First-principles data

PBEsol+DMFT predicts that AlB2-type niobium diboride (+1.6% isotropic strain within the (10-10) plane) has a computed bandgap energy of 0.00 eV. As measured, unstrained NbB2 (AlB2 type, P6/mmm) has a band gap of 0 eV (a metal, no gap).
BEEF-vdW gives intermetallic MgScZn in P-62m, hexagonal an atomic volume of 20.2 A^3/atom.
PBEsol gives Y2TeH4 in R-3m, rhombohedral (remark: doubtful) a ⟨ε∞⟩ of 10.16 and an isotropically averaged refractive index n(λ → ∞) of 3.187.
r2SCAN+rVV10 gives GaNbO4 in Pnc2 (remark: doubtful) a me* of 2.85 mₑ.
MVS gives TiTaNbRh in F-43m (on the lattice of TiTaMoRh) a N(E) within ~0.2 eV of EF of 0.876 states/eV per atom.
HSE06 gives Be3N2 in P63/mmc (-1.2% biaxial strain in the (0001) plane) a lattice strain perpendicular to the (0001) planes of 0.405 %.
r2SCAN+SOC gives intermetallic Ca2Rh2Mg in Immm, orthorhombic an atomic volume of 21.3 A^3/atom.
MS0 predicts that InAl3AsSb3 in R3m, rhombohedral has an atomic volume of 29.4 A^3/atom.
PET-MAD-S 1.6 (machine-learned potential) gives Cd3Zn4S6Se in R3m, rhombohedral a heat of formation of -0.89 eV/atom.
PBEsol gives Ag3AuSe2 (silver gold selenide) in R32, rhombohedral (+2% [11-20] uniaxial strain) a frequency of the lowest Γ-point optical mode (negative values denote imaginary frequencies) of 54.45 cm-1.
OFR2 predicts that Be2Zn2STe3 in Pm has a harmonic average of the effective mass of holes over crystal directions of 0.300 mₑ.
PBEsol predicts that MgZn3S2Te2 in C2, monoclinic (+1.6% [100] uniaxial strain) has an atomic volume of 24.3 A^3/atom.
MACE-MPA-0 (machine-learned potential) predicts that intermetallic Y3CoAl3Sn2 in P-62m, hexagonal has a heat of formation of -0.61 eV/atom.
PBEsol gives Al3SbAs2 in I-4m2, tetragonal a frequency of the lowest Γ-point optical mode (negative values denote imaginary frequencies) of 67.90 cm-1.
PBEsol gives intermetallic TiNi4Ga in F-43m, cubic (in the unit cell of ZrNi4Ga) a N(E) within ~0.2 eV of EF of 0.957 states/eV per atom, a Drude plasma energy ħω_p averaged over directions of 2.881 eV and a ρ0λ averaged over transport directions of 14.27 10⁻¹⁶ Ω m².
revM11 gives CsRbZnTe (cesium rubidium zinc telluride) in F-43m, cubic a computed minimum vertical band gap of 6.771 eV.
BEEF-vdW predicts that NiAs-type RhBi has a N(E) within ~0.2 eV of EF of 0.684 states/eV per atom and a mean carrier speed at the Fermi energy of 5.940 10⁵ m/s.
HSE06 predicts that tetragonal yttrium niobate (+1.5% [001] uniaxial strain) has a computed minimum vertical band gap of 5.665 eV. Experiment gives YNbO4 (C2/c) an optical gap of 4.4 eV (at an unstated temperature, from Tauc plots of transmittance, on a single crystal).
PET-OMat-S (machine-learned potential) gives NiGaSb (nickel gallium antimonide) in R-3m, rhombohedral a Hill-averaged shear modulus GH of 21.57 GPa, a polycrystalline Young's modulus (Hill) of 59.86 GPa, an elastic constant C11 of 123.7 GPa, an elastic constant C12 of 75.96 GPa, an elastic constant C13 of 76.12 GPa and an elastic constant C33 of 99.45 GPa.
r2SCAN+SOC predicts that SrAu2MgSn in I-4m2 has an atomic volume of 24.0 A^3/atom.
PET-OMat-S (machine-learned potential) predicts that wurtz-stannite Cu2CdSiSe4 (+1% [100] uniaxial strain) has a frequency of the lowest Γ-point optical mode (negative values denote imaginary frequencies) of 30.61 cm-1.
HISS+SOC predicts that KAuCl2 (potassium gold chloride) in P63/mmc, hexagonal (remark: doubtful) has a harmonic average of the effective mass of holes over crystal directions of 3.996 mₑ.
vdW-DF-cx predicts that germanium diselenide (GeSe2) in P63mc, hexagonal (remark: without LO-TO splitting) has a highest Γ-point phonon frequency of 274 cm-1.
PET-OMat-S (machine-learned potential) predicts that CdCo3Al2 in P4/mmm has a bulk modulus K of 146 GPa.